{"formula": "BeMgGe2As4", "sg": "I-42m", "xc": "HSE06", "formation enthalpy [eV/atom]": -0.25}
{"formula": "tetragonal InRhHf₄", "sg": "P4/mmm, no. 123", "xc": "LDA", "formation enthalpy [eV/atom]": -0.42}
{"formula": "orthorhombic Ru₅Ti", "sg": "Cmmm, no. 65", "xc": "LDA (VWN)", "electronic DOS in a window of about ±0.2 eV centered on the Fermi energy [states/eV per atom]": 1.068}
{"formula": "Ti2RhPtGa2", "sg": "P-6m2", "case": "+1.6% biaxial strain in the (0001) plane", "xc": "PBEsol", "lowest zone-center optical phonon frequency (negative if imaginary) [cm-1]": 49.91}
{"formula": "monoclinic ordered Al₁.₅Ga₀.₅O₃", "sg": "Cm, no. 8", "xc": "HSE06", "calculated E_gap [eV]": 5.82, "observed": "Al1.5Ga0.5O3 (alloy, R-3c): band gap 7.88 eV (film, XPS energy-loss onset)"}
{"formula": "tetragonal CuPd₂Mg", "sg": "P4/mmm, no. 123", "xc": "OFR2", "formation enthalpy [eV/atom]": -0.43}
{"formula": "orthorhombic AlVNb₂N₂", "sg": "Imm2, no. 44", "xc": "PET-OMat-S (machine-learned potential)", "remark": "without LO-TO splitting", "highest-frequency Γ mode without LO–TO splitting [cm-1]": 673}
{"formula": "monoclinic ordered In₀.₂₅Al₀.₇₅P₀.₅Sb₀.₅", "sg": "Cm, no. 8", "case": "on the lattice of GaAl3P2Sb2", "xc": "LDA", "calculated smallest direct gap [eV]": 1.075}